Task: estimate the PBEsol+SOC result for tetragonal barium tritelluride (P-42_1m) (-1.2% [100] uniaxial strain) (remark: doubtful: the k-points may have missed a band edge, or a crossing of bands).
Answer: computed band gap 0.62 eV

Task: estimate the PBE result for tetragonal Au2Lu (I4/mmm).
Answer: computed band gap 0.00 eV

Task: estimate the GW (G0W0 from PBE) result for trigonal AlBN2 (P3m1) ((0001) plane strained biaxially by -1%).
Answer: computed band gap 5.20 eV

Task: estimate the LDA (VWN) result for hexagonal HfBe5 (P6/mmm) (+4.5% shear, axes [1-100] and [0001]).
Answer: computed band gap 0.00 eV

Task: estimate the PBE result for rhombohedral Ni3Pd (R-3m) (spin polarization neglected).
Answer: computed band gap 0.00 eV

Q: What does rSCAN give for orthorhombic boron phosphate (I222) (+3% [100] uniaxial strain)?
A: The computed band gap is 6.29 eV.

Task: estimate the r2SCAN0 result for SiSSe (P3m1) (+2.25% shear strain between [1-100] and [0001]).
Answer: computed band gap 2.22 eV

Q: What does LDA give for rhombohedral ordered Sn0.25Si0.75 (R3m) ((0001) plane strained biaxially by +1.5%) (remark: doubtful: the gap is so narrow that the bands may be crossed or inverted)?
A: The computed band gap is 0.14 eV.

Q: What does BLYP give for trigonal ScGa2InN4 (P3m1) (+1% [0001] uniaxial strain)?
A: The computed band gap is 1.21 eV.

Task: estimate the B3LYP result for tetragonal ordered Hf0.5Ti0.5O2 (P-42_1m).
Answer: computed band gap 4.02 eV
Experiment gives Hf0.5Ti0.5O2 (orthorhombic, Pbcn) an optical gap of 3.42 eV (film, annealed, indirect allowed transition, XPS Hf:Ti 0.38:0.62, optical absorption).

Q: What does PBEsol give for half-Heusler SnAuSc (F-43m) (remark: doubtful: the gap is so narrow that the bands may be crossed or inverted)?
A: The computed band gap is 0.14 eV.

Q: What does HSE06@PBE give for beta-sodium disulfide (P6_3/mmc) ((11-20) plane strained biaxially by +3%)?
A: The computed band gap is 2.17 eV.

Q: What does PBE0@PBE give for hexagonal zinc sulphide?
A: The computed band gap is 4.20 eV.
In experiments on ZnS (P63mc), the band gap is 3.91 eV (2H, 2 K, gap at Gamma).

Q: What does GW (G0W0 from PBE) give for monoclinic ordered WS1.25Te0.75 (Pm) (at a pressure of 4 GPa)?
A: The computed band gap is 0.73 eV.

Q: What does HSE06@PBE give for trigonal SnSSe (P3m1) (P3m1 ordering, 10% unlike pairs)?
A: The computed band gap is 1.24 eV.
Measurements on SnSSe (alloy, P-3m1) find a band gap of 1.59 eV (nanostructure, diffuse reflectance).

Q: What does LDA give for SnCdO2 (P21/m)?
A: The computed band gap is 0.48 eV.

Task: estimate the HSE06@PBE result for hexagonal CaFCl (P6_3/mmc).
Answer: computed band gap 7.17 eV

Q: What does HSE06@PBE give for tetragonal ordered Hf0.75Zr0.25O2 (P-4m2)?
A: The computed band gap is 6.36 eV.

Q: What does HSE06@PBE give for a 2D sheet of HgPSeS2?
A: The computed band gap is 2.66 eV.

Task: estimate the HSE06 result for WMoS2Te2 (P-6m2) (remark: doubtful: the step to a band edge, which was taken from another method's bands, may not hold here).
Answer: computed band gap 0.00 eV

Q: What does HSE06@PBE give for orthorhombic AlIn2P2Sb (Imm2) ((100) plane strained biaxially by +0.75%)?
A: The computed band gap is 0.83 eV.

Q: What does r2SCAN+rVV10 give for monoclinic NbFeTe4 (P2/m) (at a pressure of 3 GPa)?
A: The computed band gap is 0.00 eV.

Task: estimate the PBEsol result for monoclinic WTiNb2O8 (Cm) (+0.75% [001] uniaxial strain).
Answer: computed band gap 0.00 eV

Q: What does PBE0 give for trigonal ordered Ge0.875Si0.125 (P3m1)?
A: The computed band gap is 1.22 eV.

Task: estimate the PBE result for NaSb (P4/mmm) (+2% biaxial strain in the (001) plane).
Answer: computed band gap 0.00 eV
Experimentally, unstrained NaSb (P21/c) has a band gap of 0.82 eV.

Q: What does PBE+D3(BJ) give for trigonal InAuTe2 (P3m1)?
A: The computed band gap is 0.00 eV.

Task: estimate the LDA result for tetragonal Al9RuAgIr (P4mm).
Answer: computed band gap 0.00 eV

Task: estimate the PBE result for hexagonal lithium niobite (P6_3/mmc) ((11-20) in-plane biaxial strain of +1%, no out-of-plane cell relaxation).
Answer: computed band gap 1.59 eV

Task: estimate the LDA result for rhombohedral ordered Ga0.5In1.5O3 (R3).
Answer: computed band gap 1.30 eV

Q: What does PBE0@PBE give for AsI3 (R-3) (+1% uniaxial strain along [1-100])?
A: The computed band gap is 3.50 eV.
Measurements on unstrained AsI3 (R-3) find a band gap of 2.31 eV (90 K, indirect, optical absorption).

Q: What does HSE06@PBE give for orthorhombic TaY3O7 (Cmmm) (constrained to the La3TaO7 lattice)?
A: The computed band gap is 5.03 eV.

Task: estimate the PBEsol result for ScAlN2 (P3m1) (on the lattice of InAlN2).
Answer: computed band gap 2.99 eV